DFT results

We ran PET-OMat-S (machine-learned potential) on CdCu3S4 in P3m1 and found that its atomic volume is 19 Å³ per atom.
We ran PET-OMat-S (machine-learned potential) on cubic HfO2 in Fm-3m and found that its polycrystalline longitudinal sound velocity is 6.126 km s⁻¹, its transverse sound velocity v_t of the polycrystalline aggregate is 3.294 km s⁻¹ and its Debye temperature from elastic constants is 494.3 K. Measurements on HfO2 (P21/c) find a Debye temperature of 484 K (polycrystal, from elastic constants, from sonic-resonance elastic moduli).
When Cu6PAs in P4/mmm is calculated with SCAN, the mean density of states in a window of roughly ±0.2 eV centred on E_F is 0.286 states/eV per atom.
When Pb2ZrNbO6 in Pmm2 is calculated with MACE-MPA-0 (machine-learned potential) (remark: without LO-TO splitting), the highest optical phonon frequency at Γ is 619 cm⁻¹.
When HfTiN2 in P4/mmm (-1.5% biaxial strain in the (001) plane) is calculated with DFT (PBE), the calculated VBM–CBM gap is 0.0 eV.
When monoclinic InGaO3 (under biaxial strain of +3% in the (010) plane) is calculated with DFT (PBEsol), the atomic volume is 13 Å³ per atom. Experimentally, unstrained InGaO3 (P63/mmc) has a volume of 11.42 Å³/atom (diffraction).
We ran DFT (PBEsol) on Ga2PAs in P3m1 (at the lattice parameters of In2PAs) (remark: without LO-TO splitting) and found that its highest optical phonon frequency at Γ is 263 cm⁻¹.
When MgLuIn3Tl3 in P-4m2 (under biaxial strain of -0.5% in the (001) plane) is calculated with PET-OMat-S (machine-learned potential), the strain energy E_s is 0.263 meV per atom and the average in-plane stress (tensile positive) is -0.337 GPa.
We ran SevenNet-0 (machine-learned potential) on DyY2O4Cl in P4/mmm and found that its lowest optical phonon frequency at Γ (imaginary shown as negative) is -72.20 cm⁻¹.
We ran DFT (PBE) on V2NiB in I-4 and found that its formation enthalpy is -0.4 eV atom⁻¹.
When AuAg2CuIn in R3m (at 6 GPa) is calculated with DFT (LDA) (remark: doubtful), the mean density of states in a window of roughly ±0.2 eV centred on E_F is 0.257 states/eV per atom.
We ran rev-vdW-DF2 on Si2CGe in P3m1 (+2.25% [1-100] uniaxial strain) and found that its mean density of states in a window of roughly ±0.4 eV centred on E_F is 0.215 states/eV per atom.
We ran PET-OMAD-S (machine-learned potential) on Sc3Ge2Cl in P-3m1 and found that its lowest optical phonon frequency at Γ (imaginary shown as negative) is 87.02 cm⁻¹.
When B2 TiPt in Pm-3m is calculated with optB88-vdW, the mean density of states in a window of roughly ±0.2 eV centred on E_F is 1.486 states/eV per atom, the average electron speed at the Fermi level is 3.742 10⁵ m/s, the elastic stiffness constant C11 is 177.3 GPa and the elastic stiffness constant C12 is 208.6 GPa.
When La5Si3 in I4/mcm is calculated with DFT (PBEsol), the lattice constant a is 7.923 Å, the unit-cell parameter c is 13.56 Å, the calculated density is 6.077 g cm⁻³ and the mean NN distance is 2.971 Å. Measurements on it find a = 7.95 Å and a density of 5.828 g/cm³ (X-ray).
When GeHfO4 in F-43m is calculated with SevenNet-l3i5 (machine-learned potential), the shear modulus (VRH average) is 17.73 GPa, the isotropic Young's modulus in the Voigt–Reuss–Hill (VRH) scheme is 49.89 GPa, the elastic stiffness constant C11 is 105.2 GPa, the elastic stiffness constant C12 is 82.04 GPa, the elastic stiffness constant C44 is 23.62 GPa and the ν_H is 0.407.